At the PBE level, LaFeNi4 [P-6m2] (+2.4% biaxial strain in the (11-20) plane) shows a total magnetic moment per atom of 0.64 μ_B/atom.

According to PBEsol, ZnNi<sub>4</sub> [R-3m, #166] (ε_[0001] = -2.4%, uniaxial) has a total magnetic moment per atom of 0.31 μ_B/atom.

According to r²SCAN, Ti<sub>3</sub>WO<sub>8</sub> [C2/m, #12] has a total magnetic moment per atom of 0.16 μ_B/atom.

At the revPBE level, a sheet of NiAsS3 (on the lattice of NiPS3) shows a total magnetic moment per atom of 0.40 μ_B/atom.

At the r²SCAN level, VCuLiF<sub>6</sub> [P321, #150] shows a total magnetic moment per atom of 0.11 μ_B/atom.

At the WC level, a free-standing 2D crystal of CrI<sub>3</sub> shows a total magnetic moment per atom of 0.75 μ_B/atom.

According to mBJ, Ni<sub>3</sub>TeO<sub>6</sub> [R3, #146] (alternating spin-up and spin-down (10-10) planes) has a total magnetic moment per atom of 0.00 μ_B/atom.

According to PBE, bcc Fe [Im-3m, #229] has a total magnetic moment per atom of 2.17 μ_B/atom. Experiment gives it a saturation moment per atom of 2.2 μB (bcc).